Computed values

- 8H-SiC, at a pressure of 7.5 GPa: PBEsol (remark: without LO-TO splitting) highest optical phonon frequency at Γ 973 1/cm; vs lab value: SiC (3-layer polytype, F-43m) at ambient pressure: highest zone-centre phonon 795 cm⁻¹ (Raman)
- L12 SnPt3 (space group Pm-3m): rVV10 (remark: without LO-TO splitting) highest optical phonon frequency at Γ 158 1/cm
- trigonal TiMgTeO6 (space group P312): r2SCAN elastic stiffness c33 162.1 GPa, elastic stiffness c44 52.89 GPa, ν (Hill average) 0.279, longitudinal acoustic velocity (polycrystalline average) 6.710 km/s, v_t (polycrystal) 3.713 km/s, θ_D^el 550.7 K
- MgSn2S3 (space group Immm), on the lattice of MgPb2S3: HSE06 calculated E_g 0.55 eV
- cubic YMg3 (space group Pm-3m): r2SCAN V/N 25.3 Å3/atom
- cubic Ir3Mo (space group Pm-3m): HSE06 calculated E_g 0.00 eV
- orthorhombic AlIn3NSb3 (space group Amm2), applied [010]–[001] shear of +4.5%: r2SCAN nearest-neighbor distance averaged over all atoms 2.426 Å, shortest In–X distance (X in the first shell) 2.213 Å, distance from In to its farthest first-shell neighbor 2.389 Å
- orthorhombic Ga2Te5 (space group Cmc21): r2SCAN+D3(BJ) ρ 5.690 g cm⁻³, nearest-neighbor distance averaged over all atoms 2.664 Å, lattice constant a 4.167 Å, b 16.09 Å, c lattice constant 13.54 Å, mean Ga-site bond distance (CN = 4) 2.655 Å; vs lab value: Ga2Te5 (tetragonal, I4/m): density 5.85 g/cm³